{"formula": "orthorhombic O3 Ti1 Zn1", "sg": "Pna2₁", "case": "biaxially strained by +3% in the (001) plane", "xc": "rigid-ion Morse (force field)", "remark": "doubtful; without LO-TO splitting", "highest Γ-point phonon frequency [cm^-1]": 788}
{"formula": "monoclinic Ge1 Hf1 O7 Y2", "sg": "Cm", "xc": "MACE-MPA-0 (machine-learned potential)", "remark": "without LO-TO splitting", "highest Γ-point phonon frequency [cm^-1]": 791}
{"formula": "Li4BN2Cl", "sg": "P4/mmm", "xc": "GGA-PBEsol", "remark": "without LO-TO splitting", "highest Γ-point phonon frequency [cm^-1]": 1661}
{"formula": "Hf2Ag", "sg": "I4/mmm", "xc": "SevenNet-l3i5 (machine-learned potential)", "remark": "without LO-TO splitting", "highest Γ-point phonon frequency [cm^-1]": 147}
{"formula": "BaTiO3", "sg": "Amm2", "case": "-0.8% biaxial strain in the (001) plane", "expt.": "unstrained BaTiO3 (Amm2): highest zone-centre phonon = 532 cm⁻¹ (Raman scattering)", "xc": "GGA-PBEsol", "remark": "without LO-TO splitting", "highest Γ-point phonon frequency [cm^-1]": 522}
{"formula": "hexagonal C1 Ge3", "sg": "P6₃mc", "xc": "r²SCAN", "remark": "without LO-TO splitting", "highest Γ-point phonon frequency [cm^-1]": 641}
{"formula": "orthorhombic B3 N1 P2", "sg": "Imm2", "xc": "PET-OMAD-S (machine-learned potential)", "remark": "without LO-TO splitting", "highest Γ-point phonon frequency [cm^-1]": 976}
{"formula": "orthorhombic As4 Cd1 Zn1", "sg": "F222", "xc": "PET-OMat-S (machine-learned potential)", "remark": "without LO-TO splitting", "highest Γ-point phonon frequency [cm^-1]": 245}